Simulation summary

We ran PBEsol on Cu3Au-type TiPt3 and found that its volume per atom is 14.8 Å3/atom. In experiments on it, the volume is 14.80 Å³/atom (diffraction).
We ran PBEsol+DMFT on full-Heusler VRu2Si (remark: not the ground state) and found that its largest persistent d-electron local moment in the paramagnet is 0.739 Bohr magnetons, its largest equal-time local magnetic moment of any d shell is 1.923 Bohr magnetons and its quasiparticle mass enhancement is 1.715.
We ran BEEF-vdW on Hf2TaNbGe2 [Immm] and found that its D(E) averaged from about 0.2 eV below to about 0.2 eV above EF is 0.459 states/eV per atom.
We ran HSE06 on Ba2AuO2Cl [R-3m] and found that its calculated smallest direct gap is 3.587 eV.
We ran HSEsol on Hf2Ti2O [P4/mmm] and found that its D(E) averaged from about 0.2 eV below to about 0.2 eV above EF is 0.507 states/eV per atom.
When Cu2TiBr6 [R-3, rhombohedral] is calculated with HSE06 (remark: doubtful), the electron effective mass m* is 2.09 m_e.
When CaCd2Ag2 [I4/mmm, tetragonal] is calculated with PBEsol, the ħω_p (directional average) is 6.350 eV, the ħω_p,ab is 6.108 eV, the ωp ∥ c is 6.809 eV, the direction-averaged resistivity scaling figure of merit (ρ0λ) is 11.13 10⁻¹⁶ Ω m², the in-plane ρλ product is 11.73 10⁻¹⁶ Ω m² and the ρ0 × λ (∥ c) is 10.11 10⁻¹⁶ Ω m².
When ZrV5O3 [P31m, trigonal] is calculated with PBEsol (remark: without LO-TO splitting), the ω_max(Γ) is 570 1/cm.
When FeNiP [P-62m, hexagonal] is calculated with PBEsol, the lowest q = 0 optical phonon frequency ν_opt (minus sign if imaginary) is 117.8 1/cm.
We ran PBEsol on ordered Na0.5Li1.5Se [P-4m2, tetragonal] (remark: doubtful) and found that its lattice thermal conductivity at 300 K, averaged over x, y and z is 2.528 W m-1 K-1, its lattice thermal conductivity κ⊥ (normal to c) at 300 K is 2.749 W m-1 K-1, its κph ∥ c at 300 K is 2.086 W m-1 K-1 and its isotopically pure lattice thermal conductivity κ_pure at 300 K, averaged over x, y and z is 2.564 W m-1 K-1.
We ran PBEsol on NaAgSe [F-43m] and found that its compression modulus is 45 GPa.
We ran HISS on Sc3Co2Zn [P4/mmm, tetragonal] (remark: doubtful) and found that its volume per atom is 17.5 Å3/atom.
We ran optB86b-vdW on SrAg2GaGe [Imm2] (remark: doubtful: it includes the strain energy of another functional's geometry) and found that its heat of formation is -0.34 eV/atom.
We ran PBEsol on Bi2O2Se [I4/mmm, tetragonal] (at a pressure of 5 GPa) and found that its volume per atom is 17.3 Å3/atom. When Bi2O2Se (I4/mmm) at ambient pressure is measured, the volume is 18.49 Å³/atom (diffraction).
When CaMg2Sb2 [P-3m1] (+3% biaxial strain in the (0001) plane, other dimensions held) is calculated with GLLB-SC, the directional harmonic mean hole mass ⟨1/mh*⟩⁻¹ is 0.257 m_e.
When Al2GaN2As [P3m1, trigonal] is calculated with PET-OMat-S (machine-learned potential), the heat of formation is -0.63 eV/atom.